DFT results

According to HSEsol, Mo replacing Nb in L21 NbRu2Al (1 in 8) has a density of states within about 0.4 eV of the Fermi level of 0.158 states/eV per atom. According to DFT-PBEsol, CoNi3Cu2(11-20) surface in P3m1 (6.2 Å film) has a magnetic moment of 0.60 μB per atom. According to SG4, VWAsP(010) surface in Pmn21 (11.4 Å film) has a work function of 4.72 eV. At the DFT-PBEsol level, Ti2V2C3N in R-3m (remark: without LO-TO splitting) shows a highest zone-center phonon of 726 cm⁻¹. According to DFT-PBEsol, Sn replacing Al in Zr5AlC2 in P-6m2 (1 in 4) has a substitution energy of -0.99 eV. At the hybrid DFT (HSE06) level, HfTi3C2N2(11-20) surface in R3m (6.1 Å film) (remark: doubtful: it includes the strain energy of another functional's geometry) shows a surface energy of 3.33 J/m². According to N12, RuNi3Al4(110) surface in P4/mmm (6.2 Å film) has a work function of 4.55 eV. According to HISS, HfTiPd4Al2(11-20) surface in P-6m2 (4.2 Å film) has a theoretical band gap of 0.00 eV. At the HSEsol level, In4AlP5 in I-4m2 shows a theoretical band gap of 1.70 eV. As measured, Al0.2In0.8P (P63mc) has a band gap of 1.8 eV (nanostructure, 300 K, broad cathodoluminescence peak assigned to the shell). According to DFT (LDA), ScFeC2(100) surface in P4/nmm (9.9 Å film) has a density of states within about 0.2 eV of the Fermi level of 0.594 states/eV per atom, a spin polarisation near the Fermi level of -34.94 % and a largest spin moment on one atom of 2.277 μB. At the DFT (LDA) level, In3Ga3PAs5 in R3 shows a volume of 24.3 Å³ per atom. At the DFT-PBEsol level, a neutral Sb vacancy in Au4GaSnSb2 in I4/mmm (32-atom cell, from the pure elements) (remark: doubtful) shows a formation energy of 1.10 eV. At the PBEsol+DMFT level, BaMnP2O7 in P-1 shows a largest lasting moment of a d shell in the paramagnet of 4.870 μB and a largest instantaneous moment of a d shell of 4.883 μB. According to DFT-PBEsol, Sr4PbS5(100) surface in I4/mmm (8.4 Å film) has an electron affinity of 2.59 eV. According to evGW0@r2SCAN, BaAl2S4 in Cccm has a theoretical band gap of 5.55 eV. Measurements on BaAl2S4 (cubic, Pa-3) find a band gap of 4.1 eV. According to DFT-PBEsol, MgSc6Cu5(010) surface in Cmmm (13.8 Å film) has a work function of 3.51 eV. According to r2SCAN+SOC, a neutral Al-on-Nb antisite defect in NbAuAl2 in P4/mmm (32-atom cell) has a density of states within about 0.4 eV of the Fermi level of 0.392 states/eV per atom. At the DFT-PBEsol level, Sn replacing Al (site 2 of 2) in D022 NbAl3 (1 in 27) shows a substitution energy of 0.87 eV. According to DFT-PBEsol, HfMo2O8 in Pmn21 has a hole mass (harmonic mean over directions) of 2.777 m_e. At the DFT-PBEsol level, the (100) surface of Nb2WMo4 in Fmm2 (4.7 Å film) shows a surface energy of 3.39 J/m². At the DFT (r2SCAN) level, a (010) thin film of Cs2HOCl (about 9 Å thick (on the ordered crystal's own axes), with Rb for the outermost Cs) shows an electron affinity of 0.97 eV. At the DFT-PBEsol level, SrCuBiS3(010) surface in P21/m (3.9 Å film) shows a surface energy of 0.51 J/m². According to DFT (LDA), a neutral Ga-on-Au antisite defect (4-fold site) in Ba2Au3InGa4 in P-4m2 (30-atom cell, from the pure elements) (remark: doubtful: it includes the strain energy of another functional's geometry) has a formation energy of 0.03 eV. According to DFT-PBEsol, Rb2K2OBr2(100) surface in I4/mmm (10.3 Å film) has an ionization energy of 2.65 eV.